* Cu1 O6 Sr2 Te1 (space group I4/m, No. 87): DFT (r2SCAN) magnetic moment 0.00 μB per atom
* pyrite-type SiN2: hybrid DFT (HSE06) calculated minimum direct band gap 7.32 eV
* Cr1 Fe1 O6 Y2 (space group P21/c, No. 14), temperature: 300: Boltzmann equation in r²SCAN mean relative phonon linewidth at 300 K (r2SCAN) 2.0 %, wave-like tunneling fraction of the lattice thermal conductivity at 300 K calculated with r2SCAN 8.19 %
* MoI3 (space group P63/mcm): r²SCAN+U+rVV10 volume per atom 37.5 Å³/atom
* delta1-LiZnPO4: DFT (r2SCAN) B_0 58 GPa
* Ca2 O3 V1 (space group P-3m1, No. 164): DFT (r2SCAN) (remark: without scattering by spins) r2SCAN phonon thermal conductivity in the a direction at 300 K from Boltzmann transport theory 25.40 W m-1 K-1, component of the lattice thermal conductivity tensor along b at 300 K (DFT-r2SCAN, BTE) 25.40 W m-1 K-1, c-axis lattice thermal conductivity at 300 K from the Boltzmann transport equation with r2SCAN 23.20 W m-1 K-1, κ_L (avg., isotopically pure, 300 K, r2SCAN-BTE) 25.40 W m-1 K-1, highest principal lattice thermal conductivity (LTC) at 300 K from an r2SCAN phonon BTE calculation 25.40 W m-1 K-1
* Cs2 Te3 (space group Cmc21, No. 36): DFT (r2SCAN) B_0 11 GPa
* tetradymite-type Bi2Te2Se (space group R-3m, No. 166): r²SCAN+D4 B_0 27 GPa; vs expt.: Bi2Te2Se (alloy, R-3m): bulk modulus = 38.3 GPa (synchrotron powder diffraction)
* Au1 S2 Sc1 (space group R-3m, No. 166), (01-12) face: DFT (r2SCAN) ionization potential (IP) 5.95 eV
* C4 Mo1 Ti3 (space group R-3m, No. 166): DFT (r2SCAN) volume per atom 10.2 Å³/atom
* CuAuS (space group Cmcm): Boltzmann equation in r²SCAN wave-like tunneling fraction of the lattice thermal conductivity at 300 K from the Boltzmann transport equation with r2SCAN 3.09 %, highest-to-lowest directional ratio of lattice thermal conductivity κ_l at 300 K obtained by solving the BTE with r2SCAN force constants 2.62, κ_lat along the lowest-conductivity axis (T = 300 K, BTE, r²SCAN) 1.61 W m-1 K-1, mean relative spectral width of the phonon modes at 300 K from Boltzmann transport theory at the r²SCAN level 3.31 %, κ_l,avg at T = 300 K (r²SCAN) 2.97 W m-1 K-1
* NaSn3Se4 (space group I4/mmm): r²SCAN+rVV10 plasma energy along the a direction 3.60 eV, b-axis plasma frequency 3.60 eV, plasma energy along the c direction 2.18 eV, ω_p (maximum over directions) 3.60 eV
* Zn3V2O8 (space group Cmce): DFT (r2SCAN) static k value 13.1
* B2 Fe2 Ho1 (space group I4/mmm, No. 139): r²SCAN+DMFT at 600 K with a fixed double counting (remark: 4f levels left out) DMFT-calculated visible light transmission (VLT) through a 10 nm metal layer 22 %, calculated paramagnetic-state gap in the dynamical mean-field theory calculation of optical properties 0.0 eV, conductivity spectral weight from 0 to 0.5 eV in DMFT, normalised to its band-theory value 75 %, α_DMFT(λ = 5000 nm) 32.4 per μm, 5000 nm optical reflectivity within DMFT 88 %, solar-weighted absorptance of a smooth, flat surface from dynamical mean-field theory 43.4 %
* Al1 Mo1 O4 (space group Cmmm, No. 65): r²SCAN+U (remark: without scattering by spins) BTE-calculated LTC along the a axis at 300 K using r2SCAN+U 23.33 W m-1 K-1, b-axis κ_L at 300 K from the phonon BTE with r2SCAN+U 18.24 W m-1 K-1, r²SCAN+U Boltzmann transport lattice thermal conductivity κ_lat along [001] at 300 K 23.87 W m-1 K-1, largest eigenvalue of κ_lat (r2SCAN+U, phonon BTE, T = 300 K) 23.87 W m-1 K-1, directionally averaged isotopically pure lattice thermal conductivity κ_lat at 300 K from the Boltzmann transport equation with r²SCAN+U 22.48 W m-1 K-1
* ordered ZnSe0.2S0.8 (space group I-4, No. 82): DFT (r2SCAN) shear modulus of elasticity 35 GPa, Young's modulus 90 GPa
* C2 Ca1 Ni1 O6 (space group R-3, No. 148): r²SCAN+U Λ_50 (r2SCAN+U phonon BTE, 300 K) 25.6 nm, four-phonon contribution to the total scattering rate of heat-carrying phonons at 300 K (BTE, r2SCAN+U) 10.1 %
* Hg3 S2 Se1 (space group Cc, No. 9): DFT (r2SCAN) volume per atom 27.2 Å³/atom
* Cs1 O8 V3 (space group P21/m, No. 11): Boltzmann equation in r²SCAN+rVV10 wave-like tunneling fraction of the lattice thermal conductivity at 300 K from the Boltzmann transport equation with r2SCAN 14.33 %, highest-to-lowest directional ratio of lattice thermal conductivity κ_l at 300 K obtained by solving the BTE with r2SCAN force constants 2.39, κ_lat along the lowest-conductivity axis (T = 300 K, BTE, r²SCAN) 1.11 W m-1 K-1, mean relative spectral width of the phonon modes at 300 K from Boltzmann transport theory at the r²SCAN level 2.33 %, r²SCAN+rVV10 κ_l,avg at T = 300 K 2.01 W m-1 K-1
* ordered CaTe0.25Se0.75 (space group R3m, No. 160): DFT (r2SCAN) magnetic moment 0.00 μB per atom
* NaHf4N5 (space group Immm): DFT (r2SCAN) magnetic moment 0.00 μB per atom
* rock-salt BaPo: r²SCAN+rVV10 magnetic moment 0.00 μB per atom
* scheelite-type BaWO4 (space group I41/a, No. 88): r²SCANh (remark: without LO-TO splitting) top zone-centre optical mode 955 cm^-1; vs expt.: highest zone-centre phonon = 925 cm⁻¹ (spontaneous Raman)
* Ga1 Li2 Ni1 (space group F-43m, No. 216): DFT (r2SCAN) magnetic moment 0.00 μB per atom